Calculated properties

Task: estimate the MACE-MPA-0+D3(BJ) (machine-learned potential) result for As2Te3 (arsenic telluride) (space group C2/m, monoclinic).
Answer: shear modulus (Hill average) 15.56 GPa, Young's modulus (Hill average) 38.97 GPa and Poisson's ratio (Hill average) 0.252

Task: estimate the SCAN result for Li2PbGa (space group P4/mmm) (on the lattice of Li2PbSn) (remark: doubtful: the k-mesh, or the interpolation on it, may be too coarse).
Answer: density of states within about 0.2 eV of the Fermi level 0.293 states/eV per atom and mean Fermi velocity 9.758 10⁵ m/s

Q: What does r²SCAN give for C2PbSi (space group P3m1, trigonal) (remark: without LO-TO splitting)?
A: The highest zone-center phonon is 805 cm-1.

Task: estimate the GGA-PBE result for a 2D form of ordered Ta0.5Nb0.5SSe.
Answer: work function 5.00 eV

Q: What does optB88-vdW give for NaPb (space group P4/mmm, tetragonal) (remark: doubtful: it relaxed to a cell whose proportions differ from the given one's by over 8%)?
A: The density of states within about 0.2 eV of the Fermi level is 0.486 states/eV per atom and the mean Fermi velocity is 9.693 10⁵ m/s.

Task: estimate the PET-OMat-S (machine-learned potential) result for F4MnNi (space group Cmmm, orthorhombic).
Answer: bulk modulus 94 GPa

Q: What does GGA-PBEsol give for Cr2Si2Th (space group I4/mmm, tetragonal) (+1% biaxial strain in the (001) plane)?
A: The strain normal to the (001) plane is -0.999 %.

Task: estimate the GGA-PBEsol result for ordered Mg0.75Zn0.25O (space group R-3m, rhombohedral).
Answer: lattice constant a 2.993 Å, lattice constant c 29.24 Å, density 4.442 g/cm³, mean distance to the nearest neighbour 2.107 Å, shortest distance from Zn to its first shell of neighbours 2.136 Å and longest distance from Zn to its first shell of neighbours 2.136 Å

Q: What does PET-OMAD-S (machine-learned potential) give for As2Ga3P (space group Imm2, orthorhombic) (-2.25% uniaxial strain along [001], other dimensions held) (remark: without LO-TO splitting)?
A: The highest zone-center phonon is 361 cm-1.

Task: estimate the PBE+D3(BJ) result for SeTeW (space group P63mc, hexagonal) (+1% uniaxial strain along [11-20]).
Answer: lattice constant a 3.392 Å, lattice constant c 13.21 Å, density 9.793 g/cm³, mean distance to the nearest neighbour 2.601 Å, shortest distance from Se to its first shell of neighbours 2.544 Å and longest distance from Se to its first shell of neighbours 2.551 Å

Task: estimate the PET-OMat-S (machine-learned potential) result for Bi2FeO6Ru (space group R3, rhombohedral) (remark: not the ground state).
Answer: lowest optical phonon at the zone centre (negative if imaginary) 84.33 cm⁻¹

Q: What does PW91 give for Nb2O10TaV (space group P4mm, tetragonal) (remark: doubtful: it includes the strain energy of another functional's geometry)?
A: The formation energy is -2.53 eV/atom.

Task: estimate the SevenNet-l3i5 (machine-learned potential) result for CdIn8Pd (space group C222, orthorhombic).
Answer: formation energy -0.13 eV/atom

Q: What does HSE06@PBE give for Ba3SnTa2O9 (space group P-3m1)?
A: The calculated smallest direct gap is 2.670 eV.

Q: What does GGA-PBEsol give for a 2D form of AsClTa (+1.6% uniaxial strain along a shortest lattice vector) (remark: doubtful: the cells may differ in a second way, such as a distortion that only some of them made, so their differences needn't come from the stated change)?
A: The work function is 5.06 eV.

Task: estimate the GGA-PBEsol result for ordered Sn0.5Ge0.5Se2 (space group P21/c, monoclinic) (-0.8% uniaxial strain along [010]) (remark: doubtful).
Answer: density of states within about 0.4 eV of the Fermi level 0.232 states/eV per atom

Task: estimate the PW91 result for L12 Pt3Zn (space group Pm-3m) (on the lattice of Pt3Ag).
Answer: Poisson's ratio (Hill average) 0.353, longitudinal speed of sound in a polycrystal 3.633 km/s, transverse speed of sound in a polycrystal 1.731 km/s and elastic Debye temperature 229.9 K

Task: estimate the GGA-PBEsol result for BiO2ScTe (space group I4mm, tetragonal).
Answer: formation energy -1.88 eV/atom

Q: What does rev-vdW-DF2 give for hexagonal GeSb4Te7 (space group P-3m1) (-2.4% biaxial strain in the (0001) plane)?
A: The calculated smallest direct gap is 0.239 eV.

Q: What does GGA-PBEsol give for ordered TiTa0.5Nb0.5Ru2 (space group P4/mmm, tetragonal) (-1% biaxial strain in the (001) plane)?
A: The volume is 14.8 Å³/atom.

Q: What does GGA-PBEsol give for IrPdSi2 (space group Pmm2)?
A: The bulk modulus is 215 GPa.

Q: What does r2SCAN+rVV10 give for a sheet of NiC2N2S2?
A: The electron affinity is 4.52 eV.

Task: estimate the r²SCAN result for Al10Ba10InPb (space group Pmm2, orthorhombic).
Answer: volume 33.0 Å³/atom

Q: What does SCAN give for cubic perovskite cesium calcium chloride?
A: The volume is 31.2 Å³/atom.

Task: estimate the GGA-PBE result for β-Ge3N4 (space group P63/m) (-1% uniaxial strain along [0001]).
Answer: volume 12.6 Å³/atom

Task: estimate the LAK result for YAlO3 (yttrium orthoaluminate) (space group Imma, orthorhombic) (-0.75% uniaxial strain along [001]).
Answer: electron effective mass 0.80 m_e

Task: estimate the LDA result for HNi2 (space group R-3m, rhombohedral) (-1% uniaxial strain along [0001]).
Answer: density of states within about 0.2 eV of the Fermi level 1.174 states/eV per atom, mean Fermi velocity 2.128 10⁵ m/s, spin polarisation near the Fermi level -42.94 % and largest spin moment on one atom 0.184 μB

Q: What does GGA-PBEsol give for ordered Ge1.5Si1.5N4 (space group Pm, monoclinic) (+1.5% biaxial strain in the (001) plane) (remark: doubtful)?
A: The energy relative to the unstrained cell is 6.177 meV/atom.

Q: What does PET-OMat-S (machine-learned potential) give for TiGaAl2Sb4 (space group P-4m2) (remark: without LO-TO splitting)?
A: The highest zone-center phonon is 314 cm-1.

Task: estimate the SCAN result for CRe3 (space group Cmcm, orthorhombic) (remark: doubtful: it includes the strain energy of another functional's geometry).
Answer: formation energy 0.21 eV/atom

Q: What does GGA-PBEsol give for NbO4Ti (space group Cmmm, orthorhombic)?
A: The formation energy is -2.91 eV/atom.

Task: estimate the MACE-MPA-0 (machine-learned potential) result for orthorhombic lanthanum scandate (space group Pnma, orthorhombic).
Answer: volume 13.5 Å³/atom
Experimentally, it has a volume of 13.31 Å³/atom (diffraction).